[PBE] MoReS2Te2 (Imm2), As substituting for Te (next to 2 Mo and 1 Re), 1 in 8: lattice constant a = 7.101 Å, lattice constant b = 7.376 Å, lattice constant c = 10.18 Å, mean distance from the doped site to its 3 nearest neighbours = 2.671 Å, change in volume per atom = -0.805 %
[PBE] ErVO4 (I41/amd): lattice constant a = 7.172 Å, lattice constant c = 6.288 Å, density = 5.795 g/cm³, mean distance to the nearest neighbour = 1.818 Å, mean distance from Er to its 8 nearest neighbours = 2.374 Å [measured: a = 7.095, c = 6.271 Å (single crystal, single-crystal X-ray diffraction)]
[LDA] ZrW2TiSi4 (Pmm2), bismuth dopant on a silicon site (Bi_{Si}) (next to 6 Si, 1 Ti, 3 W and 2 Zr), 1 out of 16: lattice constant a = 3.031 Å, lattice constant b = 7.815 Å, lattice constant c = 5.259 Å, mean distance from the doped site to its 12 nearest neighbours = 2.937 Å, change in volume per atom = 2.659 %
[r2SCAN] Co2Al5 (P63/mmc): lattice constant a = 7.605 Å, lattice constant c = 7.513 Å [measured: a = 7.66, c = 7.59 Å (D8_11 (Co2Al5 type))]
[r2SCAN] SnGeSTe (R3m): lattice constant a = 4.131 Å, lattice constant c = 21.85 Å
[r2SCAN] Zr2Ta5C7 (C2/m), phosphorus dopant on a carbon site (P_{C}) (site 3 of 4), 1 out of 21: lattice constant a = 5.583 Å, lattice constant b = 3.224 Å, lattice constant c = 18.55 Å, mean distance from the doped site to its 6 nearest neighbours = 2.467 Å, change in volume per atom = 2.317 %
[PBE] PdNiSi (P31m), platinum dopant on a nickel site (Pt_{Ni}), 1 out of 9: lattice constant a = 6.157 Å, lattice constant c = 3.552 Å, mean distance from the doped site to its 4 nearest neighbours = 2.417 Å, change in volume per atom = 1.870 %
[PBEsol] BaZnAsF (P4/nmm), aluminum dopant on a zinc site (Al_{Zn}), doped with 25% aluminum: lattice constant a = 4.290 Å, lattice constant c = 9.182 Å, mean distance from the doped site to its 4 nearest neighbours = 2.545 Å, change in volume per atom = 1.238 %
[PBEsol] ScInY2O6 (R3): lattice constant a = 5.586 Å, lattice constant c = 14.54 Å
[PBEsol] WTi4C5 (R-3m), S substituting for C (site 2 of 3), 5% S: lattice constant a = 3.061 Å, lattice constant c = 37.60 Å, mean distance from the doped site to its 6 nearest neighbours = 2.296 Å, change in volume per atom = 2.099 %
[PBEsol] zincblende TaC: lattice constant a = 4.793 Å, density = 11.64 g/cm³, mean distance to the nearest neighbour = 2.075 Å, shortest distance between two atoms = 2.075 Å [measured: TaC (NaCl type, Fm-3m): density = 14.5 g/cm³ (X-ray density)]
[r2SCAN+D3(BJ)] 1T-ZrTe2 (P-3m1): lattice constant a = 3.985 Å, lattice constant c = 6.719 Å [measured: a = 3.95, c = 6.63 Å (octahedral, metal-rich sample)]
[PBE] ordered Cd0.5Hg0.5Te (R3m): lattice constant a = 4.704 Å, lattice constant c = 23.02 Å
[PBE] ordered Mg0.375Zn0.625O (Pm): lattice constant a = 7.737 Å, lattice constant b = 3.299 Å, lattice constant c = 7.738 Å
[PBE] erniggliite (Tl2As2SnS6): lattice constant a = 6.766 Å, lattice constant c = 7.496 Å [measured: a = 6.706 Å (single crystal, 293 K, single-crystal X-ray diffraction)]
[rev-vdW-DF2] GeSb2STe3 (R3m), I substituting for S, 1 in 4: lattice constant a = 4.251 Å, lattice constant c = 40.10 Å, mean distance from the doped site to its 6 nearest neighbours = 3.158 Å, change in volume per atom = 3.604 %